Calculated properties

We ran mTASK on Ca2MgPAs [Cmc21, #36] (under biaxial strain of +2.4% in the (010) plane, other dimensions fixed) and found that its calculated smallest direct gap is 2.863 eV.
We ran N12-SX on In3Ga5As8 [P3m1, #156] and found that its calculated smallest direct gap is 0.689 eV.
We ran r²SCAN on KLiZnS2 [I-4m2] and found that its calculated smallest direct gap is 3.166 eV.
When Ga2Se2Te [I41md] (-4.5% biaxial strain in the (110) plane, other dimensions held) is calculated with HSE, the calculated smallest direct gap is 2.425 eV, the energy relative to the unstrained cell is 22.39 meV/atom and the mean in-plane stress, positive in tension is -2.993 GPa.
When Sc2TeSe3 [P1, #1] (biaxial ε∥ = -3%, (010) plane) is calculated with r2SCANh, the calculated smallest direct gap is 1.186 eV.
When SrLa2Te2F4 [I4/mmm, #139] (using the SrLa2Se2F4 cell parameters) is calculated with HSE, the calculated smallest direct gap is 1.025 eV.
When LiY2AuO2Te2 [P-4m2, #115] (+0.8% axial strain in the [100] direction) is calculated with GW (G₀W₀@HSE06), the calculated smallest direct gap is 2.364 eV.
Experiment gives unstrained SiC (3C, F-43m) a smallest direct gap of 5.8 eV (X5v-X1c critical point transition, assigned with band calculation, reflectivity). When 27R-SiC [R3m, #160] (+3% axial strain in the [1-100] direction) is calculated with HSE, the calculated smallest direct gap is 4.095 eV, the energy relative to the unstrained cell is 13.98 meV/atom and the uniaxial stress, positive in tension is 14.40 GPa.
When BaSrCaTeO6 [Cm, #8] is calculated with HSE, the calculated smallest direct gap is 5.409 eV.
When TiSe2 (P-3c1) is measured, the band gap is 0.15 eV (film, 1 layer, 10 K, ARPES). When TiSe2 [Pbcn, #60] is calculated with MGGAC, the calculated smallest direct gap is 0.534 eV.
When PbO2 [I4/m, #87] (-3% axial strain in the [110] direction) is calculated with TM, the calculated smallest direct gap is 0.745 eV.
When BaVPO6 [P312] is calculated with B3PW91, the calculated smallest direct gap is 3.219 eV.
We ran HSE on SiGeO4 [P1] (+0.5% biaxial strain in the (100) plane) and found that its calculated smallest direct gap is 6.440 eV.
We ran HSE on MgCdZn2Te4 [I-42m, #121] and found that its calculated smallest direct gap is 2.177 eV.
We ran HSE on Rb2Li2SSe [P4mm, #99] and found that its calculated smallest direct gap is 3.580 eV.
Measurements on BiTaO4 (P-1) find a band gap of 2.77 eV (powder, UV-visible diffuse reflectance). We ran r²SCAN on BiTaO4 [I41/amd, #141] and found that its calculated smallest direct gap is 3.834 eV.
When Rb2LiTcO4 [I-4] is calculated with HSE, the calculated smallest direct gap is 2.066 eV.
When BeHgMg2Te4 [R3m, #160] is calculated with GW (G₀W₀@r2SCAN), the calculated smallest direct gap is 1.903 eV.
We ran N12-SX on CsRbLi2TiSe4 [P2, #3] and found that its calculated smallest direct gap is 3.028 eV.
When Ca2SeF2 [I4/mmm, #139] is calculated with ωB97X, the calculated smallest direct gap is 8.826 eV.
We ran WC on KMgTeI [P3m1, #156] and found that its calculated smallest direct gap is 2.448 eV.
When Sb2S2Te [R3m, #160] is calculated with HSE06+D3(BJ), the calculated smallest direct gap is 0.876 eV and the hole mass (harmonic mean over directions) is 0.610 m_e.
As measured, BaZrS3 (perovskite, Pnma) has a band gap of 1.73 eV (direct, UV-Vis and photoluminescence). When BaZrS3 [Cmmm] is calculated with HSE, the calculated smallest direct gap is 1.426 eV.
When ZrPt2S5Se [P3m1, #156] (using the TiPt2S5Se cell parameters) is calculated with HSE06+D3(BJ), the calculated smallest direct gap is 1.445 eV.